[AM05] chalcopyrite CuBSe2, Pd_Cu defect, 25% Pd: theoretical widest band gap in the vicinity of the Fermi level = 1.111 eV, theoretical energy gap between occupied and unoccupied states = 0.000 eV
[hybrid DFT (HSE06)] InGa2P3 (Pmn21), neutral Ga-on-P antisite (next to 4 Ga), 24-atom cell (remark: doubtful: the moment doesn't fit the electron count, so bands are partly filled on this k-mesh): theoretical widest band gap in the vicinity of the Fermi level = 0.800 eV, theoretical energy gap between occupied and unoccupied states = 0.000 eV, net spin magnetisation per cell = 0.999 μB, largest local magnetic moment (spin contribution) = 0.171 μB
[HSE03] Sc2TaNbO8 (P2), Cd_Sc defect (site 2 of 2), 1 in 4: theoretical widest band gap in the vicinity of the Fermi level = 4.470 eV, theoretical energy gap between occupied and unoccupied states = 0.000 eV, net spin magnetisation per cell = 1 μB, largest local magnetic moment (spin contribution) = 0.197 μB
[hybrid DFT (HSE06)] FrTl3I4 (Cmmm), Pb_Tl defect (site 1 of 2), 1 in 12: theoretical widest band gap in the vicinity of the Fermi level = 3.197 eV, theoretical energy gap between occupied and unoccupied states = 0.000 eV
[DFT (PBEsol)] Li2HfTeO6 (R3): theoretical widest band gap in the vicinity of the Fermi level = 3.179 eV, theoretical energy gap between occupied and unoccupied states = 3.179 eV [lab value: band gap = 3.98 eV (powder)]
[HSE06+D3(BJ)] 2H-tungsten(IV) selenide, Sn_Se defect, 1 in 16: theoretical widest band gap in the vicinity of the Fermi level = 0.699 eV, theoretical energy gap between occupied and unoccupied states = 0.000 eV [lab value: WSe2 (P63/mmc): band gap = 1.2 eV (n-type)]
[hybrid DFT (HSE06)] BaSrCa2Sb2O (I4mm), S_O defect, 1 in 5: theoretical widest band gap in the vicinity of the Fermi level = 1.250 eV, theoretical energy gap between occupied and unoccupied states = 1.250 eV
[DFT (r2SCAN)] zinc dioxide (Pa-3), Mg_Zn defect, 25% Mg: theoretical widest band gap in the vicinity of the Fermi level = 3.107 eV, theoretical energy gap between occupied and unoccupied states = 3.107 eV [lab value: ZnO2 (Pa-3): band gap = 4.5 eV (nanostructure, optical measurement)]
[DFT (r2SCAN)] PbBPO5 (P3121): theoretical widest band gap in the vicinity of the Fermi level = 5.022 eV, theoretical energy gap between occupied and unoccupied states = 5.022 eV
[hybrid DFT (HSE06)] In3Ga2Al3As8 (P222), Mg_In defect (site 2 of 3), 1 in 6: theoretical widest band gap in the vicinity of the Fermi level = 1.395 eV, theoretical energy gap between occupied and unoccupied states = 0.000 eV
[HSE06+D3(BJ)] SbTeCl (P3m1): theoretical widest band gap in the vicinity of the Fermi level = 1.534 eV, theoretical energy gap between occupied and unoccupied states = 1.534 eV
[DFT (PBEsol)] Cd4S3Se (Pm), neutral V_Cd defect (site 2 of 4), 32-atom cell: theoretical widest band gap in the vicinity of the Fermi level = 1.096 eV, theoretical energy gap between occupied and unoccupied states = 0.000 eV
[hybrid DFT (HSE06)] BaCu3O4 (Cmmm), Li_Cu defect (site 1 of 2), 16.7% Li (remark: doubtful): theoretical widest band gap in the vicinity of the Fermi level = 1.160 eV, net spin magnetisation per cell = 1.999 μB, largest local magnetic moment (spin contribution) = 0.655 μB
[hybrid DFT (HSE06)] wolframite indium orthoniobate, Ag_In defect, 12.5% Ag (remark: doubtful: the cells may differ in a second way, such as a distortion that only some of them made, so their differences needn't come from the stated change): theoretical widest band gap in the vicinity of the Fermi level = 2.571 eV, theoretical energy gap between occupied and unoccupied states = 1.931 eV
[r2SCAN+rVV10] Cs4Au2AsSb (Amm2), Se_Sb defect, 1 in 4: theoretical widest band gap in the vicinity of the Fermi level = 1.052 eV, theoretical energy gap between occupied and unoccupied states = 0.000 eV
[DFT (r2SCAN)] BaSi2-type barium digermanide: theoretical widest band gap in the vicinity of the Fermi level = 0.810 eV, theoretical energy gap between occupied and unoccupied states = 0.810 eV [lab value: band gap = 1.0 eV (orthorhombic)]